DFT results

When the (11-20) surface of Y2PTe (space group R-3m) (4.1 Å film) is calculated with PBEsol (remark: doubtful), the density of states within about 0.2 eV of the Fermi level is 0.816 states/eV per atom.

When the Al_{Cr} defect (site 2 of 2) in copper chromium tantalum sulfide (Cu₂Cr₃TaS₈) (space group P2/m) (site fraction 1/6) is calculated with HISS (remark: not the ground state), the net spin moment of the cell is 15 μB and the largest spin moment on one atom is 2.930 μB.

When the Se_{P} defect (next to 2 Al and 2 B) in AlB₂P₂As (space group C2) (site fraction 1/12) is calculated with r²SCAN+rVV10, the substitution energy is 0.54 eV.

When the (001) surface of Y2Ta2C3 (space group C2/m) (5.4 Å film) is calculated with r2SCAN, the surface energy is 2.02 J/m².

We ran LDA on palladium nickel silicide (PdNi₂Si₂) (space group P4/mbm) and found that its theoretical band gap is 0.00 eV.

When the Cd_{Ag} defect (next to 5 Ag and 5 Sc) in intermetallic Sc₂AuAg₃ (space group P4mm) (site fraction 1/12) is calculated with r²SCAN+rVV10, the density of states within about 0.4 eV of the Fermi level is 0.350 states/eV per atom.

We ran EAM (force field) on intermetallic ZrTaW₄ (space group P6₃mc) and found that its volume is 18.1 Å³ per atom.

When the (100) face of intermetallic LaHf₂Ir₂ (space group I4/mmm) (6.7-Å-thick slab) is calculated with vdW-DF (remark: doubtful: it includes the strain energy of another functional's geometry), the surface energy is 1.78 J/m².

When the (010) face of intermetallic AuAgSn₂ (space group P2₁/m) (4.3-Å-thick slab) is calculated with HSE06, the density of states within about 0.2 eV of the Fermi level is 0.296 states/eV per atom.

We ran PBEsol on TiZrAs₂Te₂ (space group Imm2) and found that its density of states within about 0.4 eV of the Fermi level is 0.214 states/eV per atom.

When a neutral S vacancy (next to 3 Sb and 3 Sr) in Sr3Sb2S4Te2 (space group R-3m) (33-atom cell, from the pure elements) is calculated with r²SCAN+D3(BJ), the defect formation energy is 2.92 eV.

When the neutral V_{Zn} defect in intermetallic Sr₂RhZn (space group R3m) (periodic cell with 28 atoms) is calculated with HSE06, the density of states within about 0.4 eV of the Fermi level is 0.495 states/eV per atom.

We ran HISS on the (110) surface of ZrAg2In (space group Fm-3m) (4.7 Å film) and found that its work function is 3.93 eV.

We ran LDA on a nanosheet of Sn₃Zr₂S₇Se₃ (space group Cm) (1L) and found that its electron affinity is 5.57 eV.

When the Ga_{Se} defect in Ni₃Se₄O₁₀Cl₂ (space group C2/m) (site fraction 1/8) is calculated with HSE06 (remark: not the ground state), the theoretical widest gap near the Fermi level is 1.459 eV, the theoretical gap between filled and empty levels is 1.087 eV, the net spin moment of the cell is 11 μB and the largest spin moment on one atom is 1.746 μB.

When strontium calcium sulfide (Sr₃CaS₄) (space group P4/mmm) is calculated with AM05, the theoretical band gap is 2.44 eV.

We ran r2SCAN on silver gold oxide (AgAu₅O₄) (space group C2/m) and found that its volume is 16.6 Å³ per atom.

We ran HSE06 on the (110) face of Cd₄S₃Se (space group Pmn2₁) (10.9-Å-thick slab) and found that its electron affinity is 4.05 eV.

When a film with its surfaces parallel to the (110) planes of intermetallic La₃PdZn (thickness: approx. 10 Å, indexing: ordered cell, substitution: Ce for outermost La) is calculated with PBEsol, the density of states within about 0.2 eV of the Fermi level is 1.464 states/eV per atom, the spin polarisation near the Fermi level is 19.47 % and the largest spin moment on one atom is 0.341 μB.

When the In_{Si} defect in yttrium copper silicide (YCuSi) (space group P4/nmm) (site fraction 1/8) is calculated with LDA (remark: doubtful: it includes the strain energy of another functional's geometry), the substitution energy is 1.02 eV.

When intermetallic TaTi₅ (space group P6/mmm) is calculated with r2SCAN, the density of states within about 0.4 eV of the Fermi level is 1.100 states/eV per atom and the energy of mixing from Ti and Ta in the P6/mmm structure is -2.816 meV/atom.

When the neutral Moᵢ defect in Mo₂S₃Se (space group P6̄m2) (periodic cell with 36 atoms) is calculated with OFR2, the theoretical gap between filled and empty levels is 0.000 eV.

We ran r2SCAN on the neutral P_{In} defect in Ga₃InP₃As (space group Pm) (32-atom supercell, elemental reference states) and found that its defect formation energy is 2.44 eV.

When the Ca_{Ta} defect in M-type TaYO₄ (site fraction 1/4) is calculated with HSE06, the theoretical widest gap near the Fermi level is 3.123 eV, the theoretical gap between filled and empty levels is 0.323 eV, the net spin moment of the cell is 3 μB and the largest spin moment on one atom is 0.718 μB. As measured, undoped TaYO4 (C2/c) has a band gap of 5.0 eV (transmittance).

We ran PET-OMat-S (machine-learned potential) on intermetallic Fe₄Pd₅ (space group I4/mmm) (remark: without LO-TO splitting) and found that its top optical phonon is 224 cm⁻¹.

When a neutral Sr-on-Ba antisite in Ba2SrAg6 (space group P-31m) (27-atom cell, from the pure elements) is calculated with TM (remark: doubtful: it includes the strain energy of another functional's geometry), the defect formation energy is 0.08 eV.

We ran PBEsol on the (001) face of intermetallic Mn₄Al₃ (space group I4/mmm) (10.4-Å-thick slab) and found that its mean distance to the nearest neighbour is 2.418 Å, its distance between the film's outermost nuclei is 8.556 Å and its shortest distance between two atoms is 2.369 Å.

When the (110) face of zirconium molybdenum oxide (ZrMoO₄) (space group I4₁/amd) (5.3-Å-thick slab) is calculated with HISS, the theoretical band gap is 3.33 eV.

We ran r2SCAN on the Cd_{Ca} defect in calcium platinum fluoride (CaPtF₆) (space group R3̄) (site fraction 1/4) and found that its lattice constant a is 5.182 Å, its lattice constant c is 14.83 Å, its mean distance from the doped site to its 6 nearest neighbours is 2.240 Å and its change in volume per atom is -1.828 %.

When intermetallic LiLaSn₂ (space group Cmcm) is calculated with MGGAC, the density of states within about 0.4 eV of the Fermi level is 0.254 states/eV per atom.

We ran r2SCAN on the (100) surface of WRhPtNi (space group I-4m2) (3.8 Å film) and found that its mean distance to the nearest neighbour is 2.495 Å, its distance between the film's outermost nuclei is 2.129 Å and its shortest distance between two atoms is 2.440 Å.

When the (110) face of intermetallic BaCd₂ (space group Imma) (6.6-Å-thick slab) is calculated with r2SCAN, the mean distance to the nearest neighbour is 3.128 Å, the distance between the film's outermost nuclei is 5.583 Å and the shortest distance between two atoms is 2.927 Å.